B1 BaSe (at 1.5 GPa) was studied in GGA-PBEsol, where its mean atomic volume equals 33.9 A^3/atom. Measurements on BaSe (Fm-3m) at ambient pressure find a volume of 35.94 Å³/atom (diffraction).
orthorhombic RhCo2Ni (Pmm2) (+2.4% uniaxial strain along [010], other dimensions held) was studied in PET-OMat-S (machine-learned potential), where its E_strained − E_unstrained equals 6.460 meV per atom and its uniaxial stress (+ tensile, − compressive) equals 7.288 GPa.
orthorhombic Ti2TaVSi4 (Pmmm) (+1.2% uniaxial strain along [100]) was studied in GGA-PBE, where its electronic DOS in a window of about ±0.2 eV centered on the Fermi energy equals 0.582 states/eV per atom.
rhombohedral SrPbCl4 (R-3m) was studied in GGA-PBE, where its bulk modulus B equals 35 GPa.